First-principles data

r2SCAN run on Sr3GeO in No. 62 finished: cell parameter a = 7.166 Å, b-axis lattice constant = 10.12 Å, c = 7.141 Å, mass per unit volume = 4.507 g/cm^3, mean distance to the closest neighbouring atom = 2.691 Å, shortest Sr–X distance (X in the first shell) = 2.567 Å; vs measured: a = 7.15, b = 10.1, c = 7.13 Å (X-ray diffraction, on the paper's own axes)